Calculated properties

orthorhombic CaFe4(AsO4)2(SO4)4 (space group Fddd); r2SCAN+rVV10; formation energy: -1.61 eV/atom
rhombohedral Sr3La(BO3)3 (space group R-3); DFT-HSE06; formation energy: -3.00 eV/atom
orthorhombic nickel(II) metavanadate (space group Pmc21); r2SCAN+U; formation energy: -2.08 eV/atom
tetragonal MgPd2Sb (space group I4/mmm); DFT-r2SCAN; formation energy: -0.57 eV/atom
tetragonal Mo8Si15As (space group P4mm); DFT-r2SCAN; formation energy: -0.42 eV/atom
ZnBeGeSiN4 (space group Pc); DFT-HSE06; formation energy: -0.74 eV/atom
triclinic La12Cu11CoO36 (space group P-1); r2SCAN+U; formation energy: -2.29 eV/atom
hexagonal ScZrW2MoC5 (space group P63mc); DFT-r2SCAN; formation energy: -0.40 eV/atom
triclinic Li7MgSi8O7N9 (space group P1); r2SCAN+rVV10; formation energy: -1.97 eV/atom
Hf8Zr8C12F9 (space group P-3m1); DFT-r2SCAN; formation energy: -1.91 eV/atom
trigonal La2Te3O12 (space group P-3m1); DFT-r2SCAN; formation energy: -1.90 eV/atom
hexagonal TiVInC (space group P63mc); DFT-PBEsol; formation energy: -0.59 eV/atom
Ta2NbB6 (space group P6/mmm); DFT-PBEsol; formation energy: -0.74 eV/atom
orthorhombic Pr4O3I4 (space group Pmm2); rev-vdW-DF2; formation energy: -2.46 eV/atom
Lu3TaV7SiO24 (space group P1); DFT-HSE06; formation energy: -2.81 eV/atom
Mg2TeSe (space group P-6m2); r2SCAN+rVV10; formation energy: -1.19 eV/atom
tetragonal Sr3Mg2RuO3 (space group P4/nmm); DFT-r2SCAN; formation energy: -1.92 eV/atom
rhombohedral RbSbO3 (space group R-3); r2SCAN+rVV10; formation energy: -1.80 eV/atom
triclinic Sr16Co7PtMo8O48 (space group P-1); r2SCAN+U; formation energy: -2.46 eV/atom
Sr2ScGaSe5 (space group Cmc21); DFT-r2SCAN; formation energy: -1.82 eV/atom
hexagonal Zr4InAl3C5Bi2 (space group P-6m2); DFT-r2SCAN; formation energy: -0.57 eV/atom
trigonal TbCuAuAs2 (space group P3m1); DFT-r2SCAN; formation energy: -0.65 eV/atom
orthorhombic CdBeS2 (space group Pca21); r2SCAN+rVV10; formation energy: -0.98 eV/atom
orthorhombic MoGaAl (space group Fdd2); DFT-HSE06; formation energy: -0.17 eV/atom
CaMg3Si4O12 (space group P2/c); DFT-r2SCAN; formation energy: -3.12 eV/atom
VSb2 (space group I4/mcm); DFT-PBEsol; formation energy: -0.13 eV/atom
rhombohedral bismuth indate (space group R-3); r2SCAN+rVV10; formation energy: -1.55 eV/atom
Ag2GeF6 (space group P321); DFT-HSE06; formation energy: -1.99 eV/atom
tetragonal NaPt3Cu22 (space group P4/nmm); DFT-r2SCAN; formation energy: -0.04 eV/atom
wurtzite magnesium telluride; HSE06+D3; formation energy: -0.97 eV/atom [lab value: formation enthalpy -208 kJ/mol (powder, tabulated experimental enthalpy)]
La3Th2Ti2N8 (space group I4mm); DFT-r2SCAN; formation energy: -1.74 eV/atom
monoclinic CuCdAlS3 (space group Cm); r2SCANh; formation energy: -0.93 eV/atom